Computed values

Within AM05, the silver copper sulfide AgCuS (Pnma) is found to have a calculated band gap Eg of 0.55 eV. Measurements on AgCuS (room-temperature orthorhombic (beta), Cmc21) find a band gap of 0.9 eV (optical diffuse reflectance).